Computed values

| formula | symmetry | case | functional | volume [A^3/atom] | measured |
|---|---|---|---|---|---|
| intermetallic Ti₂IrCo₅ | Amm2, no. 38 | - | rMS-RPBEl | 11.8 | - |
| barium iron copper oxide (Ba₄FeCuO₆) | C2/m, no. 12 | - | HSE06 | 17.5 | - |
| rubidium sodium scandium chloride (Rb₂NaScCl₆) | Fm3̄m, no. 225 | - | HSE06 | 28.5 | - |
| TaCuNi | P63/mmc | - | HSE06 | 13.4 | - |
| ZrAgIn2 | P4/mmm | - | LDA | 19.6 | - |
| BaZnGe | P-6m2 | - | SCAN | 27.3 | BaZnGe (P63/mmc): volume 27.68 Å³/atom (diffraction) |
| intermetallic CrRh₄CuGa₂ | P4/mmm, no. 123 | under 10 GPa pressure | r²SCAN+rVV10 | 12.6 | - |
| ordered In₀.₂Al₀.₈N | Imm2, no. 44 | - | PBEsol | 11.3 | - |